Crystal, Space group, Case, Method, Remark, E_form [eV atom⁻¹], lab value
monoclinic MoWO4, #8, -, LDA, -, -2.36, -
hexagonal Fe2GeSi, #187, -, MACE-MPA-0 (machine-learned potential), -, -0.23, -
hexagonal PtNbS2Se2, #187, -, PBEsol, doubtful: it includes the strain energy of another functional's geometry, -0.53, -
orthorhombic W3Ni2, #71, -, PBEsol, -, 0.14, -
Fe2CoPd, I4/mmm, -, PET-OMat-S (machine-learned potential), -, 0.03, -
WB4, Immm, -, PBEsol, -, -0.16, -
cubic NiVSi, #216, -, LAK, -, -0.26, -
Re2SeS3, -, sheet, PBEsol, -, -0.41, -
monoclinic Ge2SeTe, #8, "Cm configuration, 39% heteroatomic pairs", PBEsol, -, -0.17, -
trigonal AlY3N4, #156, -, PET-OMAD-S (machine-learned potential), -, -1.47, -
orthorhombic W5Ta3, #47, -, LDA, -, -0.10, -
NaReO4, I41/amd, -, r2SCAN+rVV10, -, -1.87, NaReO4 (I41/a): formation enthalpy = -1057 kJ/mol (evaluated thermochemical data)
orthorhombic Sn2CO6, #21, -, r2SCAN, -, -1.15, -
Zr3SiO8, Pmmm, -, PBEsol, -, -3.00, -
SnGeTe2, R-3m, -, TPSS, doubtful: it includes the strain energy of another functional's geometry, -0.19, -
SiSn, F-43m, -, LDA, doubtful: it includes the strain energy of another functional's geometry, 0.15, -